Simulation summary

We ran r2SCAN on Sc3SiC [#221] and found that its volume is 17.3 Å³ per atom.

We ran PBEsol on NbTaWMo [Cmm2] and found that its volume is 16.4 Å³ per atom.

When CdCa2TeO6 [#225] is calculated with r2SCAN, the volume is 13.5 Å³ per atom.

We ran PBEsol on BeZnS2 (beryllium zinc sulfide) [#8] and found that its volume is 16.5 Å³ per atom.

When TaAu [P4/mmm] is calculated with MS2, the volume is 17.0 Å³ per atom.

We ran LDA on Cs2MgTiTe4 (cesium magnesium titanium telluride) [#121] and found that its volume is 35.6 Å³ per atom.

When InGaBAlAs4 [#6] is calculated with HSE06, the volume is 21.7 Å³ per atom.

When Cd2MgS2Te [#156] (at a pressure of 6 GPa) is calculated with PET-OMAD-S (machine-learned potential), the volume is 24.5 Å³ per atom.

When InZn intermetallic [#141] is calculated with HSEsol, the volume is 19.8 Å³ per atom.

We ran r2SCAN on Y2CS [#160] (under biaxial strain of -0.75% in the (11-20) plane) and found that its volume is 19.0 Å³ per atom.

When CdSiPBi [#24] (+2.4% [010] uniaxial strain) is calculated with PET-OMat-S (machine-learned potential), the volume is 27.8 Å³ per atom.

When MnP-type platinum monogermanide [#62] is calculated with rMS-RPBEl, the volume is 16.2 Å³ per atom. In experiments on it, the volume is 16.14 Å³/atom (diffraction).